Hf2AlC MAX phase (space group P63/mmc), (11-20) surface, 6.5 Å film by r2SCAN => surface energy 2.35 J m-2
NiAlNO (space group P4/nmm), (100) facet, 3.5 Å thick by PBEsol => ionisation energy 4.86 eV
Sc2Co3Pt (space group R-3m), neutral Sc vacancy, 24-atom cell, from the pure elements by LDA (remark: doubtful: it includes the strain energy of another functional's geometry) => defect formation enthalpy ΔHf 3.53 eV
NdAl2Ge2 (space group P-3m1) by SevenNet-l3i5 (machine-learned potential) => atomic volume 22.1 A^3/atom [lab value: volume = 21.57 Å³/atom (diffraction)]
Ta6W5Ru (space group Immm), (001) facet, 13.6 Å thick by PBEsol => density of states within about 0.2 eV of the Fermi energy 0.666 states/eV per atom
HfWPd2Si2 (space group Pmn21) by r2SCAN => atomic volume 15.1 A^3/atom
ordered ZnS0.75Se0.25 (space group Pmc2_1), gallium atom occupying a zinc lattice site (site 2 of 4), 1/16 substitution by LDA => calculated maximum gap around the Fermi energy 1.276 eV, calculated occupied-unoccupied gap 0.000 eV
Ti2Nb2C3N (space group R-3m), (11-20) facet, 7.7 Å thick by HSE06 => electron work function 3.66 eV